crystal	symmetry	experiment	theory	result
trigonal hafnium diselenide	P-3m1, trigonal	band gap 1.1 eV, smallest direct gap 2.02 eV (1T, reflectivity)	QSGW with the vertex	QP energy gap at the vertex-corrected QSGW level 1.15 eV; E_g^dir (QSGW + vertex) 2.30 eV
monoclinic CaWN3 (calcium tungsten nitride)	C2/m, monoclinic	-	r²SCAN	D_calc 6.10 g/cc; energy above the lowest-energy combination of other phases 103 meV/atom; atomization energy per atom 5.68 eV atom⁻¹